Simulation summary

MnP-type PdGe by DFT (r2SCAN) → near-Fermi-level density of states (DOS, window half-width ≈ 0.2 eV) 0.249 states/eV per atom
hexagonal ordered W₀.₅Mo₀.₅S₂ (P6̄m2), ε_biax = -1% in the (0001) plane by DFT (LDA) → V/N 16.7 Å3/atom
tetragonal W₂Si (I4/mcm), keeping the Ta₂Si lattice by DFT (PBEsol) → mean NN distance 2.598 angstrom, average distance from the W site to its 15 nearest neighbors 3.006 angstrom
Sc4PO4Cl (C2/m) by DFT (LDA) (remark: doubtful) → m_h* (harmonic average over directions) 0.538 m₀
rhombohedral ordered Ge₀.₇₅Si₀.₂₅O₂ (R3̄), ε_biax = -1.2% in the (0001) plane by GLLB-SC → calculated minimum vertical band gap 3.659 eV
orthorhombic Ag₂S (Cmcm), ε_biax = -1.2% in the (100) plane by DFT (PBEsol) → d_max from Ag to its first coordination shell 2.636 angstrom, out-of-plane strain ε_⊥ for the (100) orientation 0.913 %
LiAu3 (I4/mmm), +2.25% biaxial strain in the (001) plane by PET-MAD-S 1.6 (machine-learned potential) → energy relative to the unstrained structure 4.045 meV per atom, average in-plane stress (σ_xx + σ_yy)/2 (tensile > 0) 1.489 GPa
tetragonal Sr₂ZrSnO₆ (P4mm) by BLYP → V/N 14.9 Å3/atom
cubic perovskite KNiF3 (Pm-3m), +2.4% uniaxial strain along [110] by PBE+U (remark: doubtful) → m_h* (harmonic average over directions) 6.240 m₀
Sr2NbTiO6 (P4/mmm), at 3 GPa by DFT (r2SCAN) → near-Fermi-level density of states (DOS, window half-width ≈ 0.2 eV) 0.208 states/eV per atom
trigonal CrMnSeTe (P3m1) by DFT (PBEsol) (remark: doubtful: the run may have ended in a false, metastable or unconverged electronic or spin state) → ΔH_f 0.08 eV per atom
rhombohedral SnPbSe₂ (R3̄m), ε_biax = -2.4% in the (101̄0) plane by DFT (PBEsol) → V/N 26.7 Å3/atom
MoFeCdAl9 (P-6m2) by PET-OMat-S (machine-learned potential) → Hill shear modulus 17.05 GPa, Hill-averaged Young's modulus 46.58 GPa, elastic constant C11 135.2 GPa, elastic constant C12 80.93 GPa, elastic constant C13 55.74 GPa, elastic constant C33 42.81 GPa
orthorhombic HfGeO₄ (Pmmm), at a pressure of 5 GPa by DFT (PBEsol) → m_h* (harmonic average over directions) 1.894 m₀
trigonal ZrSe₂ (P3̄m1) by PBE+D3(BJ) → V/N 24.3 Å3/atom
orthorhombic ordered Si₀.₅Ge₀.₅ (Pmma) by DFT (LDA) → V/N 20.6 Å3/atom
MgFeO3 (R-3), +4.5% biaxial strain in the (0001) plane by r²SCAN+rVV10 → calculated band-gap energy 0.00 eV
hexagonal Cu₃Sn (P6₃/mmc), uniaxially strained by -1.5% along [11̄00] by DFT (r2SCAN) (remark: doubtful: the k-mesh, or the interpolation on it, may be too coarse; without LO-TO splitting) → highest phonon wavenumber at q = 0 (without LO–TO splitting) 224 cm^-1
GaTe, freestanding sheet, both in-plane lattice constants changed by +0.5% by DFT (PBEsol) → CBM depth below vacuum 3.57 eV
tetragonal SiS₂, uniaxially strained by -1.5% along [100] by SevenNet-l3i5 (machine-learned potential) (remark: without LO-TO splitting) → highest phonon wavenumber at q = 0 (without LO–TO splitting) 506 cm^-1 [lab value: unstrained SiS2 (bulk chain structure of edge-sharing tetrahedra, Ibam): highest zone-centre phonon = 630 cm⁻¹ (Raman)]
InGaAl2O6 (Cm), -0.5% biaxial strain in the (001) plane by DFT (LDA) → calculated band-gap energy 1.85 eV
orthorhombic ordered Mo₀.₇₅W₀.₂₅S₂ (Imm2) by PBE+D3(BJ) → V/N 17.3 Å3/atom
AgCo (R-3m), on the lattice of RhCo by vdW-DF2 → near-Fermi-level density of states (DOS, window half-width ≈ 0.2 eV) 1.056 states/eV per atom, mean Fermi speed 3.343 10⁵ m/s, spin polarisation in the vicinity of the Fermi level -74.11 %, maximum atom-resolved spin moment 1.607 Bohr magnetons
SnO, freestanding sheet by HSEsol → valence band maximum below the vacuum level 6.08 eV
monoclinic Mo₁₂Pt₂AgAl (P2/m), (010) biaxial strain, ε_∥ = -3%, ε_⊥ = 0 by MACE-MPA-0 (machine-learned potential) → energy relative to the unstrained structure 65.93 meV per atom, average in-plane stress (σ_xx + σ_yy)/2 (tensile > 0) -25.13 GPa
tetragonal ordered In₀.₂₅Ga₀.₅Al₀.₂₅As (P4̄m2), uniaxially strained by -3.6% along [100] by DFT (PBEsol) (remark: without LO-TO splitting) → highest phonon wavenumber at q = 0 (without LO–TO splitting) 376 cm^-1
W3MoTe8 (Pm), +3% biaxial strain in the (001) plane by MS2 → near-Fermi-level density of states (DOS, window half-width ≈ 0.4 eV) 0.334 states/eV per atom
Zr2Rh (I4/mcm) by LAK → near-Fermi-level density of states (DOS, window half-width ≈ 0.2 eV) 1.265 states/eV per atom
orthorhombic Na₄Fe₃ZnAs₄ (Pmm2), uniaxially strained by +1% along [100] by DFT (PBE) → a 3.979 angstrom, b 7.916 angstrom, length of lattice vector c 7.265 angstrom, crystallographic density D_x 4.532 g cm⁻³, mean NN distance 2.631 angstrom, shortest center-to-vertex distance in the Fe coordination polyhedron 2.413 angstrom
rhombohedral MgCr₄Se₈ (R3m) by DFT (PBE) → ΔH_f -0.57 eV per atom
hexagonal TiSeTe (P6̄m2) by PBE+D3(BJ) → calculated band-gap energy 0.00 eV
cubic Hf₃SnO₈ (Pm3̄m) by DFT (r2SCAN) → crystallographic density D_x 10.10 g cm⁻³, mean NN distance 2.185 angstrom, a 5.048 angstrom, average distance from the Sn site to its 8 nearest neighbors 2.190 angstrom